Simulation summary

compound & space group & system & measured & method & remark & computed bandgap energy [eV] \\
\hline
PtTiSSe₃ & Pm & +1.5% equibiaxial strain in (100) & - & r²SCAN+rVV10 & - & 0.16 \\
Mo₄CoNb₃ & P4/mmm & - & - & HISS & - & 0.00 \\
ZrHfN₂O & I4mm & - & - & LAK & - & 2.40 \\
Zr₂PtS₃Se₃ & P3m1 & - & - & rVV10 & - & 0.23 \\
thortveitite-type Lu₂Si₂O₇ & - & +3% equibiaxial strain in (100) & unstrained Lu2Si2O7 (C2/m): optical gap 7.15 eV (10 K, exciton peak in synchrotron VUV luminescence excitation) & DFT (PBEsol) & - & 4.54 \\
SnSiSe₄ & P-1 & - & - & r²SCAN+rVV10 & - & 0.29 \\
Ca₂Sr₂SiGeO₈ & C2 & - & - & HISS & - & 6.54 \\
ZnHg₃SnS₅ & R3m & - & - & DFT (PBEsol) & doubtful: the gap is so narrow that the bands may be crossed or inverted & 0.06 \\